Calculated properties

With RPBE ΔSCF on r2SCAN+rVV10 geometries, we obtain for a C atom (bonded to H, 2 C and Ru; one of 5 alike) of intact adsorbed (benzene)(1,3-cyclohexadiene)ruthenium on Ru(0001), with a quarter layer of O in hcp hollows (2×2) (coverage 0.99 per nm²) (remark: not checked against measurements; partly dissociated, with a bond stretched by over 18%; at best metastable, as a reacted form is lower) a core-level C 1s binding-energy shift (relative to C bonded to H, 2 C and Ru in gaseous Ru(C6H6)(chd), a weighted mean over 10 such atoms, after adding the adsorbate-free surface's work function) of -0.21 eV.

Calculations on the H_i-Cd_In complex in indium phosphide (charge 0, C3v symmetry, local vibrational mode: the highest of 3 found about its light atoms, mainly a stretch of P-H) with r²SCAN yield a v = 0 → 1 transition wavenumber in this mode's one-dimensional anharmonic potential of 2331 cm-1, an anharmonic wavenumber of the first overtone of 4603 cm-1, an anharmonic v = 0 → 1 transition wavenumber on deuteration (H → D) of 1685 cm-1, an anharmonic H/D frequency ratio of 1.383 and a percentage change in wavenumber from harmonic to anharmonic of -3.0 %.

Calculations on the V_O-Ta_Hf complex in HZO (Pc) (polar orthorhombic phase, Hf and Zr in alternate (001) planes, charge -2, spin 1/2, on the O site with 1 Hf and 2 Zr at a mean 2.11 Å, about C1 symmetry, nucleus: Zr with 6 O at 2.03 to 2.31 Å, 3.06 Å from the atom with the most spin) with r2SCAN on HSE06 geometries (remark: hardly checked against measurements for such a metal; the isotropic part is numerically unsure by about 3 MHz; the isotropic part lacks core polarization; in a test radical the isotropic part was over 25% off the all-electron value) yield an a_iso(⁹¹Zr) of -25.3 MHz.

Calculations on gaseous Al(iPr-amd)(CH3)2 (10 Pa in 100 Pa of N2, iPr-amd: N,N'-diisopropylacetamidinate) with unimolecular rate theory on r2SCAN-D4//PBE0-D3(BJ) (remark: the same calculation in ωB97M-V missed its lab check on main-group rates) yield a log10 of an upper bound on the total one-step unimolecular decomposition rate in s⁻¹ at 400 °C of -1.8.

With HSE, we obtain for an interstitial H atom close to the interface of a-Al2O3 with bixbyite-type In2O3(001) (d = 0.4 Å from interface 2 into a-Al2O3, bonding: 1 O (q = +1), 1 In (q = -1)) (remark: one site in one model) a total spin magnetic moment (q = -1) of 0.00 μ_B, a distance from the H atom to its nearest bonded neighbor, In, in the -1 charge state of 1.696 angstrom and an intrinsic atomic orbital (IAO) partial charge of H in charge state -1 of -0.20 e.

Calculations on cobalt (Fm-3m) with r²SCAN yield a cell parameter a of 3.511 angstrom. In experiments on it, a = 3.537 Å.

Calculations on the aqueous cleavage of the Ti-N bond of Ti(OOH)(OH)2-NHTi(OH)3 (a cluster model of titanium nitride in peroxide) by F⁻ (with 3 extra explicit water molecules and 1 M etchant, route where the new group first attaches to the metal) with LC-ωPBE-D3(BJ)/SMD//B3LYP-D4 (remark: this method missed its lab check; includes the metal's uptake of water; the metal may hold too few waters; forms with a further bridge, which can be much lower, were left out) yield a free energy of the pre-reaction complex with respect to the isolated reactants at 25 °C of 5.0 kJ/mol, a Gibbs free energy of the first transition state (Ti-F bond formation) relative to the separated reactants at 25 °C of 32.0 kJ/mol, a G_rel of the intermediate after coordination of a new non-water ligand to the metal and before bond cleavage (25 °C, reference: separated reactants) of -17.5 kJ/mol, a free energy of the second transition state (Ti–N bond breaking) relative to the isolated reactants at 25 °C of 5.0 kJ/mol and a G_rel of the product complex (25 °C, reference: infinitely separated reactants) of -103.9 kJ/mol.

With DD-PBE0 on HSE06 geometries, we obtain for the Zn_In-Al_In complex in bixbyite indium oxide (Ia-3) (charge 0, spin 1/2, on the In site with 6 O at a mean 2.18 Å and the In site with 6 O at a mean 2.19 Å, about C1 symmetry, nucleus: In with 6 O at 2.13 to 2.35 Å, 2.35 Å from the atom with the most spin) (remark: a lower, rearranged state exists) an indium-115 quadrupole coupling constant eQV_zz/h of 192 MHz and a site spin magnetisation (Voronoi-cell integration) of -0.005 electrons.

Calculations on the aqueous [Ta(C7H4O3)(OH)3(H2O)] complex (distorted octahedral, singlet, ligand bound by 1 carboxyl O and 1 phenolic O; ligand, in any protonation state: salicylate) with ωB97M-V/SMD//B3LYP-D4 with no outer waters yield an E_HOMO of -8.699 eV, an E(LUMO) (may correspond to a diffuse state) of 0.352 eV, a continuum solvation free energy ΔG_solv of -146.2 kJ/mol and an electric dipole moment (μ) of 12.85 D.

Calculations on C_i in C-type dysprosium oxide (at the chemical-potential limit giving the lowest formation energy, Δμ(C) = 0 eV (elemental reference)) with r2SCAN with HSE06 band edges (remark: a lower state may be missing; the guest's 4f shell is frozen; not checked against measurements) yield a formation energy in the +2 charge state with the Fermi level at the valence band maximum of -1.39 eV.

Calculations on interstitial Ag in monoclinic HfO2 (P21/c) (charge +2, spin 1/2, about Ci symmetry, nucleus: Hf with 7 O at 2.03 to 2.25 Å and 1 Ag at 2.59 Å, 2.59 Å from the atom with the most spin, mean of 2 alike) with HSE (remark: hardly checked against measurements for such a metal; the isotropic part lacks core polarization) yield a smallest-magnitude principal value of the ¹⁷⁷Hf hyperfine tensor of -8.48 MHz, a principal component of A(¹⁷⁷Hf) with the second-largest magnitude of -9.05 MHz and a largest-magnitude principal value of the ¹⁷⁷Hf hyperfine tensor of -10.6 MHz.

Calculations on α-quartz SiO2(10-10) with 7.6 vicinal silanols per nm², after replacing 2.3 OH per nm² by F (1.31 nm² supercell) with RPBE//r2SCAN+rVV10 yield a vacuum potential energy step change from the unmodified surface, relative to the deep-slab potential of -0.05 eV.

Calculations on the gas-phase protolysis Rh(MeCp)(chd) + CH3CH2OH → Rh(CH3CH2O)(chd) + MeCpH (MeCpH: 1-methylcyclopentadiene, chd: 1,3-cyclohexadiene) with PBE0-D3(BJ)//ωB97X-D3(BJ) (remark: the same calculation in ωB97M-V missed its lab check on transition metals' reaction enthalpies) yield a heat of reaction ΔH at 298 K of 169.6 kJ/mol.

With a mean-field microkinetic model on RPBE//rev-vdW-DF2 (worse than guessing on published processes), we obtain for thermal ALD of Ir on Ir(111) from Ir(CH2CHCH2)(CO)3, then H2O2 (doses: 10 Pa for 2 s then 100 Pa for 10 s, with 5 s purges) (remark: this model missed its lab check; the model has no sink for the precursor's carbon, so any that stays limits growth; unlimited, CVD-like growth from an endless supply of gas, with solid C favoured) a net Ir gain per ALD cycle at a substrate temperature of 200 °C of 33 atoms/nm², a net Ir gain per ALD cycle at a substrate temperature of 300 °C of 18 atoms/nm² and a net Ir gain per ALD cycle at a substrate temperature of 400 °C of 1700 atoms/nm².

Calculations on the Ge_2Si≡Ge• defect near the interface of SiO2 on unstrained Si0.25Ge0.75(001) (0.5 Å into the Si0.25Ge0.75 from interface 2, total charge 0, reaction: Ge-H + HF → Ge-F + H2) with HISS (remark: one path at one site in one model; not checked against measurements) yield an energy of the initial state with respect to a lone neutral passivated site and a free HF molecule of -0.04 eV, a transition-state energy relative to the isolated neutral passivated site and gas-phase HF of 1.80 eV and a ΔE(∞), reactants and products each at infinite separation of -0.11 eV.

Calculations on an O atom (bonded to 1 In and 2 Ga; 3.56 Å from the defect) at interstitial H (charge -1; as H on metal; nearest metals Zn at 1.6 Å, Ga at 1.8 Å, In at 3.1 Å, In at 3.3 Å and In at 3.3 Å) in non-crystalline In–Ga–Zn oxide with [In]:[Ga]:[Zn] = 3:1:1 with LAK on r2SCAN geometries (remark: such values missed their lab check; a learned potential made the glass; usually not the lowest form at this charge) yield a ¹⁷O quadrupolar coupling constant C_Q of 3.30 MHz.